Calculations on V₂AgCuO₆ (space group R3) with DFT-PBEsol yield a hole effective mass (harmonic mean over directions) of 2.966 m_0, a Voigt–Reuss–Hill shear modulus of 24.28 GPa, a polycrystalline Young's modulus (Hill) of 68.69 GPa, a highest Gamma-point phonon wavenumber of the calculated cell of 737.5 cm⁻¹, an energy relative to the composition-weighted average of CuVO₃ and AgVO₃ in their R3̄ forms of 24.93 meV atom⁻¹ and a Voigt-Reuss-Hill Poisson ratio ν_VRH of 0.414.

With DFT-HSE06, we obtain for Sn₂MoHfS₈ (space group C2/m) (+1.5% biaxial strain in the (010) plane) a density of states N(E) averaged over approximately EF ± 0.4 eV of 0.204 states/eV per atom, a strain-induced change in total energy of 2.961 meV atom⁻¹ and an average in-plane normal stress (+ tensile, − compressive) of 1.409 GPa.

Calculations on AlNi₂Y (space group P4/mmm) with PET-OMat-S (machine-learned potential) (remark: without LO-TO splitting) yield a highest Γ-point phonon frequency of 282 cm⁻¹.

Calculations on W4Mo (space group P-1) with HSEsol+SOC yield a calculated E_gap of 0.00 eV.

Experiment gives MgTa2O6 (P42/mnm) an optical gap of 4.28 eV (at an unstated temperature, from the absorption edge in transmission, on a single crystal). Calculations on magnesium tantalate (space group C2/m) with DFT-HSE06 yield a calculated E_gap of 6.16 eV.

With DFT-HSE06, we obtain for Ga2Se2Te (space group I41md) (-1.5% biaxial strain in the (110) plane) (remark: without LO-TO splitting) a highest Γ-point phonon frequency of 290 cm⁻¹.

With HSE03, we obtain for La6Al2O (space group Fm-3m) (remark: without LO-TO splitting) a highest Γ-point phonon frequency of 289 cm⁻¹.

With MGGAC, we obtain for orthorhombic copper germanate (+1% biaxial strain in the (001) plane, other dimensions held) (remark: not the ground state) a net spin moment of 0.20 Bohr magnetons per atom.

With DFT-PBEsol, we obtain for YAuOS (space group Cmme) a Debye temperature from elastic constants of 280.6 K.

Calculations on Pt₃PdCa₂ (space group R3̄m) with TM yield a density of states N(E) averaged over approximately EF ± 0.4 eV of 0.581 states/eV per atom.

With DFT-r2SCAN, we obtain for Cd₃Zn₂S₂Te₃ (space group Imm2) a lattice constant a of 4.320 Å, a lattice constant b of 21.40 Å, a lattice parameter c of 6.126 Å, a ρ_calc of 5.365 g/cm³ and a nearest-neighbor distance averaged over all atoms of 2.527 Å.

Calculations on SnPb₇Se₈ (space group Fm3̄m) with r2SCAN+rVV10+SOC yield an atomic volume of 28.5 Å^3/atom.

Calculations on La5YAu4Ga2 (space group I4mm) with DFT-r2SCAN (remark: doubtful: the average over energy may be far from the value at the Fermi level itself, and can even change the other way) yield a density of states N(E) averaged over approximately EF ± 0.4 eV of 0.775 states/eV per atom.

With TM, we obtain for ZnNiSi (space group P4₂/mmc) a formation energy from the elements of -0.19 eV per atom.

As measured, Si3N4 (P63/m) at ambient pressure has a thermal conductivity of 29 W/(m K) (ceramic, hot-pressed sintered body) and a thermal conductivity of 69 W/(m K) (in the basal plane, 300 K). As measured, Si3N4 (β, P63/m) at ambient pressure has a thermal conductivity of 180 W/(m K) (single crystal, along c, single grain within a sintered ceramic, thermoreflectance microscopy). Calculations on β-silicon nitride (at 6 GPa) with DFT-PBEsol yield a lowest optical phonon frequency at Γ (imaginary shown as negative) of 168.8 cm⁻¹, an average lattice thermal conductivity at 300 K of 139.1 W/mK, a basal-plane (⊥ c) lattice thermal conductivity at T = 300 K of 91.42 W/mK, a κL,c(300 K) of 234.6 W/mK and a mean κ_lat of the monoisotopic crystal at T = 300 K of 144.5 W/mK.

With DFT-r2SCAN, we obtain for Cu₄AgRh (space group P4/mmm) a ρ0λ along c of 13.90 10⁻¹⁶ Ω m².